First-principles data

Compound & Symmetry & experiment & Functional & Remark & Result \\
\hline
orthorhombic Tl$_2$Cu$_2$SnS$_4$ & No. 72 & a = 5.379, b = 11.268, c = 13.413 Å (175 K, diffraction, on the paper's own axes) & PBE & - & a-axis length 5.313 angstrom; lattice parameter b 11.711 angstrom; cell parameter along the c axis 13.760 angstrom \\
brucite Mg(OH)$_2$ & - & a = 3.147, c = 4.769 Å (brucite) & rev-vdW-DF2 & - & a-axis length 3.166 angstrom; cell parameter along the c axis 4.681 angstrom \\
monoclinic Li$_2$In$_2$GeSe$_6$ & No. 9 & a = 12.723, b = 7.453, c = 12.67 Å (single crystal, 296 K, single-crystal diffraction, on the paper's own axes) & AM05 & - & a-axis length 12.793 angstrom; lattice parameter b 7.553 angstrom; cell parameter along the c axis 12.731 angstrom; angle β between lattice vectors a and c 109.83 deg \\
inverse Heusler Fe$_2$CoSi & No. 216 & a = 5.64 Å (polycrystal, 295 K, powder X-ray diffraction) & vdW-DF2 & - & a-axis length 5.716 angstrom \\
orthorhombic Tl$_3$AsS$_4$ & No. 62 & a = 8.894, b = 10.855, c = 9.079 Å (diffraction, on the paper's own axes) & r²SCAN+rVV10 & - & a-axis length 8.889 angstrom; lattice parameter b 10.781 angstrom; cell parameter along the c axis 9.083 angstrom \\
KY(TeO3)2 & Pnma & a = 13.563, b = 5.991, c = 8.56 Å (298 K, diffraction, on the paper's own axes) & PBE+D3 & - & a-axis length 13.470 angstrom; lattice parameter b 6.054 angstrom; cell parameter along the c axis 8.522 angstrom \\
rock-salt CeN & - & a = 5.01 Å (NaCl type, structure type probable) & MS2 & - & a-axis length 5.041 angstrom \\
pyrophanite (MnTiO$_3$) & - & a = 5.137 Å (ilmenite, 298 K) & r²SCAN+rVV10 & - & a-axis length 5.106 angstrom; cell parameter along the c axis 14.146 angstrom \\
fcc Ag & - & a = 4.09 Å (fcc, 300 K, derived from recommended density) & optB88-vdW & - & a-axis length 4.134 angstrom \\
B1 TaC & - & a = 4.454 Å (cubic) & rev-vdW-DF2 & - & a-axis length 4.462 angstrom \\
CrCl2 & Pnnm & a = 6.624, b = 5.974, c = 3.488 Å (X-ray powder diffraction, on the paper's own axes) & HSE06+D3 & D3 may have made this false & a-axis length 5.807 angstrom; lattice parameter b 6.548 angstrom; cell parameter along the c axis 3.442 angstrom \\
β-MnS & - & a = 5.6 Å (β, cF8) & AM05 & - & a-axis length 5.374 angstrom \\